{"formula": "trigonal Pb6SeTe5", "sg": "#164", "xc": "r²SCAN", "average volume per atom [Å³/atom]": 34}
{"formula": "monoclinic ZnCdV2O7", "sg": "#5", "xc": "PBEsol", "average volume per atom [Å³/atom]": 13}
{"formula": "monoclinic Al4GaP5", "sg": "#8", "xc": "PBE", "average volume per atom [Å³/atom]": 21}
{"formula": "orthorhombic Al4SnSiO10", "sg": "#38", "xc": "MACE-MPA-0 (machine-learned potential)", "average volume per atom [Å³/atom]": 10}
{"formula": "monoclinic In5GaTe3Se3", "sg": "#8", "xc": "PBE+D3(BJ)", "average volume per atom [Å³/atom]": 31}
{"formula": "rhombohedral Sb3Se8", "sg": "#148", "xc": "PBEsol", "average volume per atom [Å³/atom]": 26}
{"formula": "monoclinic HfVO4", "sg": "#4", "xc": "PBEsol", "average volume per atom [Å³/atom]": 10}
{"formula": "InGaO3 II", "experiment": "volume = 11.42 Å³/atom (diffraction)", "xc": "PBEsol", "average volume per atom [Å³/atom]": 12}
{"formula": "rhombohedral InGaSe3", "sg": "#161", "xc": "PBE", "average volume per atom [Å³/atom]": 25}
{"formula": "D03 Fe3Co", "xc": "PET-OMat-S (machine-learned potential)", "average volume per atom [Å³/atom]": 11}
{"formula": "orthorhombic PbGeSSe", "sg": "#31", "xc": "PET-OMat-S (machine-learned potential)", "average volume per atom [Å³/atom]": 26}
{"formula": "tetragonal WTe2MoO12", "sg": "#123", "xc": "MACE-MPA-0 (machine-learned potential)", "average volume per atom [Å³/atom]": 14}